crystal; symmetry; case; functional; remark; result; measured
LaHfNO2; Pmma; -; r2SCAN; -; "lattice parameter a 5.924 Å; b 3.973 Å; unit cell dimension c 5.948 Å; mass per unit volume 8.621 g/cm³; average nearest-neighbour interatomic distance 2.149 Å"; -
InBNSb; R3m; +1.5% uniaxial strain along [11-20]; PBEsol; -; "lattice parameter a 3.616 Å; unit cell dimension c 18.06 Å; mass per unit volume 6.302 g/cm³; average nearest-neighbour interatomic distance 1.886 Å; shortest center-to-vertex distance in the N coordination polyhedron 1.514 Å; maximum first-shell bond length around nitrogen 1.514 Å"; -
TiVO4 (titanium vanadium oxide); P21/c; -; LDA; -; "lattice parameter a 5.354 Å; b 4.528 Å; unit cell dimension c 5.349 Å; mass per unit volume 4.617 g/cm³; average nearest-neighbour interatomic distance 1.890 Å; β (conventional cell) 115.4 deg"; -
α-silicon nitride; P31c; uniaxially strained by -1.5% along [11-20]; PBEsol; -; "lattice parameter a 7.771 Å; unit cell dimension c 5.653 Å; mass per unit volume 3.183 g/cm³; average nearest-neighbour interatomic distance 1.728 Å; shortest center-to-vertex distance in the N coordination polyhedron 1.722 Å; maximum first-shell bond length around nitrogen 1.752 Å"; unstrained Si3N4 (α, P31c): a = 7.748, c = 5.617 Å (polycrystal, X-ray diffraction), density 3.184 g/cm³ (calculated from lattice constants)
Cu6AlGa; Pmm2; -; PBEsol; -; "lattice parameter a 4.184 Å; b 5.154 Å; unit cell dimension c 4.457 Å; mass per unit volume 8.258 g/cm³; average nearest-neighbour interatomic distance 2.561 Å; shortest center-to-vertex distance in the Cu coordination polyhedron 2.559 Å"; -
Rb3Ge3Br2ClI6; Cm; +1.5% (001) biaxial strain; PBEsol; -; "lattice parameter a 13.65 Å; b 8.378 Å; unit cell dimension c 9.789 Å; mass per unit volume 4.252 g/cm³; average nearest-neighbour interatomic distance 2.898 Å; shortest center-to-vertex distance in the Br coordination polyhedron 2.514 Å"; -
Zn4MgS3Se2; R3m; -1.6% (0001) biaxial strain; PBEsol; -; "lattice parameter a 3.841 Å; unit cell dimension c 48.60 Å; mass per unit volume 4.331 g/cm³; average nearest-neighbour interatomic distance 2.344 Å; shortest center-to-vertex distance in the Zn coordination polyhedron 2.313 Å; maximum first-shell bond length around zinc 2.436 Å"; -
La2FeAlO6 (lanthanum iron aluminum oxide); R-3; -3% (0001) biaxial strain; PBEsol; -; "lattice parameter a 5.202 Å; unit cell dimension c 13.30 Å; mass per unit volume 7.297 g/cm³; average nearest-neighbour interatomic distance 1.986 Å; shortest center-to-vertex distance in the La coordination polyhedron 2.490 Å; maximum first-shell bond length around lanthanum 2.712 Å"; -
Cu2InAlO4 (copper indium aluminum oxide); C2/m; -; PBEsol; -; "lattice parameter a 11.52 Å; b 3.053 Å; unit cell dimension c 5.425 Å; mass per unit volume 5.855 g/cm³; average nearest-neighbour interatomic distance 1.886 Å; β (conventional cell) 98.25 deg"; -
Hf3Zr2TiN6 (hafnium zirconium titanium nitride); Cm; uniaxially strained by +0.5% along [100]; PBE; -; "lattice parameter a 14.03 Å; b 3.188 Å; unit cell dimension c 6.381 Å; mass per unit volume 10.16 g/cm³; average nearest-neighbour interatomic distance 2.227 Å; shortest center-to-vertex distance in the Ti coordination polyhedron 2.198 Å"; -
Al2AsSb; C222; uniaxially strained by -4.5% along [100]; PBEsol; -; "lattice parameter a 5.663 Å; b 18.00 Å; unit cell dimension c 6.017 Å; mass per unit volume 4.070 g/cm³; average nearest-neighbour interatomic distance 2.510 Å; shortest center-to-vertex distance in the Sb coordination polyhedron 2.631 Å"; -
tetragonal Nb4N3; -; +2% (001) biaxial strain; PBEsol; -; "lattice parameter a 4.447 Å; unit cell dimension c 8.506 Å; mass per unit volume 8.168 g/cm³; average nearest-neighbour interatomic distance 2.140 Å; shortest center-to-vertex distance in the Nb coordination polyhedron 2.126 Å; maximum first-shell bond length around niobium 2.224 Å"; "unstrained Nb4N3 (γ, I4/mmm): a = 4.386, c = 8.683 Å; unstrained NbN0.75 (alloy, γ, I4/mmm): density 8.32 g/cm³ (pycnometric)"
HfZr2TiSe8 (hafnium zirconium titanium selenide); P2/m; -0.5% (100) biaxial strain; r2SCAN+D3(BJ); -; "lattice parameter a 6.149 Å; b 3.703 Å; unit cell dimension c 12.81 Å; mass per unit volume 5.922 g/cm³; average nearest-neighbour interatomic distance 2.622 Å; shortest center-to-vertex distance in the Zr coordination polyhedron 2.656 Å"; -
thortveitite (Sc2Si2O7); C2/m; -1% biaxial strain in the (001) plane; PBE; -; "lattice parameter a 6.495 Å; b 8.501 Å; unit cell dimension c 4.777 Å; mass per unit volume 3.329 g/cm³; average nearest-neighbour interatomic distance 1.720 Å; shortest center-to-vertex distance in the Sc coordination polyhedron 2.088 Å"; "Sc2Si2O7 (C2/m): a = 6.505, b = 8.501, c = 4.68 Å (295 K, powder X-ray diffraction, on the paper's own axes); unstrained Sc2Si2O7 (thortveitite, C2/m): density 3.3 g/cm³"
IrCo2NiAl4 intermetallic; Pmmm; -; PBEsol; -; "lattice parameter a 2.891 Å; b 5.749 Å; unit cell dimension c 5.796 Å; mass per unit volume 8.217 g/cm³; average nearest-neighbour interatomic distance 2.473 Å; shortest center-to-vertex distance in the Co coordination polyhedron 2.444 Å"; -
PtNiGa2 intermetallic; P4/mmm; -; PBEsol; -; "lattice parameter a 3.016 Å; unit cell dimension c 5.851 Å; mass per unit volume 12.27 g/cm³; average nearest-neighbour interatomic distance 2.553 Å; shortest center-to-vertex distance in the Ni coordination polyhedron 2.518 Å; maximum first-shell bond length around nickel 2.518 Å"; -
Nb8Al2C3N3; P-3m1; +1.5% uniaxial strain along [0001]; PBE; -; "lattice parameter a 3.107 Å; unit cell dimension c 24.73 Å; mass per unit volume 7.027 g/cm³; average nearest-neighbour interatomic distance 2.274 Å; shortest center-to-vertex distance in the Nb coordination polyhedron 2.146 Å; maximum first-shell bond length around niobium 2.272 Å"; -
BaCrO2 (barium chromium oxide); P4/mmm; -3% (001) biaxial strain; PBE; -; "lattice parameter a 3.872 Å; unit cell dimension c 4.047 Å; mass per unit volume 6.058 g/cm³; average nearest-neighbour interatomic distance 2.152 Å; shortest center-to-vertex distance in the Ba coordination polyhedron 2.800 Å; maximum first-shell bond length around barium 2.800 Å"; -
Y3MnCo2 intermetallic; I41/amd; -; PBE; -; "lattice parameter a 8.742 Å; unit cell dimension c 12.32 Å"; -
Na2PbSnO4; P-6m2; at 2.5 GPa; PBE; -; "lattice parameter a 3.977 Å; unit cell dimension c 9.318 Å; mass per unit volume 5.671 g/cm³; average nearest-neighbour interatomic distance 2.175 Å; shortest center-to-vertex distance in the Pb coordination polyhedron 2.296 Å; maximum first-shell bond length around lead 2.296 Å"; -
orthorhombic dinickel germanide; -; +1.5% (010) biaxial strain; PBE; -; "lattice parameter a 5.236 Å; b 3.779 Å; unit cell dimension c 7.383 Å; mass per unit volume 8.641 g/cm³; average nearest-neighbour interatomic distance 2.393 Å; shortest center-to-vertex distance in the Ni coordination polyhedron 2.377 Å"; -
GaAl3As4 (gallium aluminum arsenide); P-3m1; -; PBEsol; -; "lattice parameter a 3.746 Å; unit cell dimension c 12.09 Å; mass per unit volume 5.088 g/cm³; average nearest-neighbour interatomic distance 2.628 Å; shortest center-to-vertex distance in the As coordination polyhedron 2.617 Å; maximum first-shell bond length around arsenic 2.679 Å"; -
CoMnO3 (cobalt manganese oxide); R-3; -; PBEsol; not the ground state; "lattice parameter a 4.850 Å; unit cell dimension c 13.71 Å; mass per unit volume 5.772 g/cm³; average nearest-neighbour interatomic distance 1.906 Å; shortest center-to-vertex distance in the Mn coordination polyhedron 1.889 Å; maximum first-shell bond length around manganese 1.930 Å"; a = 4.933, c = 13.71 Å (ilmenite, 298 K)
VTiNbO6 (vanadium titanium niobium oxide); Cm; +1.5% (001) biaxial strain; PBE; -; "lattice parameter a 14.74 Å; b 3.067 Å; unit cell dimension c 4.726 Å; mass per unit volume 4.474 g/cm³; average nearest-neighbour interatomic distance 1.952 Å; shortest center-to-vertex distance in the O coordination polyhedron 1.864 Å"; -